At the HSE06 level, the (100) surface of Ti2TaGe2 (P4/mbm) (6.8 Å film) shows a theoretical energy band gap of 0.00 eV.
At the HSE06 level, a slab cut parallel to the (110) plane of In1 Sb1 (about 8 Å thick, with As for the outermost Sb) shows a theoretical energy band gap of 0.00 eV.
According to HSE06, Pb4 Se5 Sr2 Te1 (C2) has a theoretical energy band gap of 1.79 eV.
According to evGW0@r²SCAN, Cs3RbGe2Cl6Br2 (Amm2) has a theoretical energy band gap of 2.84 eV.
According to HSEsol, Na2ThP2 (P-3m1) has a theoretical energy band gap of 1.91 eV.
At the HSE06 level, Cl2 O1 Pd1 Pt1 (C2/c) shows a theoretical energy band gap of 2.28 eV.
At the r2SCAN level, Ga4 Pt1 Y1(110) (Cmcm) (12.2 Å film) shows a theoretical energy band gap of 0.00 eV.
According to WC, Ge1 Nb1 Ti1(10-10) (P-62m) (5.9 Å film) has a theoretical energy band gap of 0.00 eV.
According to LDA, Au5 Hf1(100) (C2/m) (13.2 Å film) has a theoretical energy band gap of 0.00 eV.
At the SG4 level, Ir1 Zn1 Zr2(010) (P21/m) (6.5 Å film) shows a theoretical energy band gap of 0.00 eV.
According to HSE06, Pb5 Se3 Te2(010) (Immm) (12.5 Å film) has a theoretical energy band gap of 1.28 eV.
According to HSE06, Al1 As6 In5 (R3) has a theoretical energy band gap of 0.83 eV.
At the HSE06+D3 level, a sheet of PtSe2 (R-3m) (2 layers) shows a theoretical energy band gap of 1.44 eV. In the lab, PtSe2 (1T bilayer, P-3m1) shows a band gap of 0.62 eV (few layers, film, 2 layers, scanning tunneling spectroscopy).
According to HSE06, Ir5 Rh1(110) (Amm2) (3.5 Å film) has a theoretical energy band gap of 0.00 eV.
According to rVV10, a 2D slab of Au1 F2 (Cmce) (1 layer) has a theoretical energy band gap of 0.00 eV.
At the TM level, Ni1 Pd2 Sn4(10-11) (R-3m) (10.8 Å film) shows a theoretical energy band gap of 0.00 eV.
At the MS2 level, a slab cut parallel to the (0001) plane of Ge3 N4 (about 8 Å thick) shows a theoretical energy band gap of 0.99 eV.
At the HSE06 level, As2 Ge2 K1 Na1(11-20) (P3m1) (3.8 Å film) shows a theoretical energy band gap of 1.48 eV.
At the HSE12 level, the (010) surface of Y2Se2Te (Immm) (8.4 Å film) shows a theoretical energy band gap of 2.66 eV.
At the TASK level, hexagonal-diamond Ge (P63/mmc) shows a theoretical energy band gap of 0.45 eV.
According to HSE06, a slab cut parallel to the (100) plane of Au5 Ba2 Ga1 (about 10 Å thick (on the ordered crystal's own axes)) has a theoretical energy band gap of 0.00 eV.
According to HSE06, Hf2 N4 Ti1 Zr1(11-20) (P3m1) (7.7 Å film) has a theoretical energy band gap of 0.00 eV.
At the HSE06 level, As2 S1 Sc3 (P-3m1) shows a theoretical energy band gap of 0.00 eV.
At the HSE06 level, Ba1 Ca2 P2 (P-3m1) shows a theoretical energy band gap of 2.18 eV.